[HSE] yttrium(III) selenide (Fddd): density = 4.740 g/cm³, mean distance to the nearest neighbour = 2.846 Å, lattice constant a = 8.239 Å, lattice constant b = 11.52 Å, lattice constant c = 24.48 Å, mean distance from the Se site to its 4 nearest neighbours = 2.861 Å; vs experimental value: density = 5.13 g/cm³
[GGA-PBEsol] Hg₄SSe₂Te (P4̄m2): density = 7.900 g/cm³, mean distance to the nearest neighbour = 2.649 Å, lattice constant a = 4.381 Å, lattice constant c = 12.27 Å, mean distance from the Hg site to its 4 nearest neighbours = 2.676 Å
[r²SCAN] RbBC (P6₃/mmc): density = 4.654 g/cm³, mean distance to the nearest neighbour = 2.101 Å, lattice constant a = 2.926 Å, lattice constant c = 10.42 Å, mean distance from the Rb site to its 18 nearest neighbours = 3.046 Å
[r²SCAN] Pd3LiAg2O6 (P2/m): density = 6.995 g/cm³, mean distance to the nearest neighbour = 2.016 Å, lattice constant a = 4.327 Å, lattice constant b = 5.413 Å, lattice constant c = 6.755 Å, β of the conventional cell = 106.8 °
[r²SCAN] Ta₅NbAs₂P₄ (P1): density = 10.79 g/cm³, mean distance to the nearest neighbour = 2.542 Å, lattice constant a = 4.763 Å, lattice constant b = 6.226 Å, lattice constant c = 7.524 Å, mean distance from Nb to its 6 nearest neighbours = 2.568 Å
[r²SCAN] cuprite (copper(I) oxide), uniaxial strain ε = -1.5% along [110]: density = 6.215 g/cm³, mean distance to the nearest neighbour = 1.838 Å, shortest distance from Cu to its first shell of neighbours = 1.837 Å, longest distance from Cu to its first shell of neighbours = 1.839 Å, mean transverse strain = 0.702 %; vs experimental value: unstrained Cu2O (Pn-3m): density = 6.14 g/cm³ (298 K)
[r²SCAN] BeZn4Se4Te (Cm): density = 5.247 g/cm³, mean distance to the nearest neighbour = 2.394 Å, lattice constant a = 13.22 Å, lattice constant b = 4.000 Å, lattice constant c = 9.794 Å, β of the conventional cell = 119.2 °
[r²SCAN] Cd₄S₂SeTe (P4mm): density = 6.415 g/cm³, mean distance to the nearest neighbour = 2.687 Å, lattice constant a = 4.003 Å, lattice constant c = 11.64 Å, mean distance from the Cd site to its 6 nearest neighbours = 2.864 Å
[HSE] Li₃TaSe₂Te₂ (Cmm2): density = 3.783 g/cm³, mean distance to the nearest neighbour = 2.528 Å, lattice constant a = 8.824 Å, lattice constant b = 9.461 Å, lattice constant c = 6.467 Å, mean distance from the Ta site to its 4 nearest neighbours = 2.503 Å
[r²SCAN+rVV10] HfZrSnTe₆ (P3m1): density = 6.727 g/cm³, mean distance to the nearest neighbour = 2.910 Å, lattice constant a = 4.024 Å, lattice constant c = 20.32 Å, mean distance from the Sn site to its 6 nearest neighbours = 2.925 Å
[r²SCAN] Zn₂Ga₂Sn (P3̄m1): density = 6.528 g/cm³, mean distance to the nearest neighbour = 2.636 Å, lattice constant a = 4.115 Å, lattice constant c = 6.747 Å, mean distance from the Zn site to its 7 nearest neighbours = 2.703 Å
[r²SCAN] baddeleyite-type NbNO (P21/c): density = 6.347 g/cm³, mean distance to the nearest neighbour = 2.008 Å, lattice constant a = 4.982 Å, lattice constant b = 5.040 Å, lattice constant c = 5.197 Å, β of the conventional cell = 99.73 °; vs experimental value: a = 4.97, b = 5.033, c = 5.193 Å (298 K, X-ray diffraction, on the paper's own axes)